{"formula": "Sr5AsP7", "sg": "Cm, monoclinic", "xc": "DFT (PBEsol)", "volume [Å³ per atom]": 25}
{"formula": "AlInScN3", "sg": "P3m1, trigonal", "case": "P = 2 GPa", "xc": "r2SCAN meta-GGA", "volume [Å³ per atom]": 11}
{"formula": "Mo2GeSi3", "sg": "Amm2", "xc": "r2SCAN meta-GGA", "volume [Å³ per atom]": 14}
{"formula": "silver(II) sulfate", "sg": "P-1, triclinic", "case": "under biaxial strain of -1.5% in the (010) plane", "xc": "DFT (PBEsol)", "volume [Å³ per atom]": 14}
{"formula": "Au3Ag", "sg": "Cmmm", "xc": "r2SCAN+D3(BJ)-ATM+SOC", "volume [Å³ per atom]": 17}
{"formula": "Pt2WTi3", "sg": "P4/mmm, tetragonal", "xc": "DFT (PBEsol)", "volume [Å³ per atom]": 15}
{"formula": "SnHfS4", "sg": "I-4, tetragonal", "xc": "PET-OMat-S (machine-learned potential)", "volume [Å³ per atom]": 31}
{"formula": "Ag2Cu3In", "sg": "P-62m", "xc": "AM05", "volume [Å³ per atom]": 15}
{"formula": "NiPt2Fe", "sg": "P4/mmm, tetragonal", "case": "-0.75% uniaxial strain parallel to [001]", "xc": "OFR2", "volume [Å³ per atom]": 13}
{"formula": "RbF2", "sg": "I4/mmm, tetragonal", "case": "+2% uniaxial strain parallel to [100]", "xc": "r2SCAN meta-GGA", "volume [Å³ per atom]": 19}
{"formula": "AlIn2P3", "sg": "P6_3mc, hexagonal", "xc": "r2SCAN+D3(BJ)-ATM", "volume [Å³ per atom]": 24}
{"formula": "lanthanum aluminum germanide", "sg": "I4_1md, tetragonal", "xc": "r2SCAN meta-GGA", "volume [Å³ per atom]": 24, "observed": "volume = 23.23 Å³/atom (diffraction)"}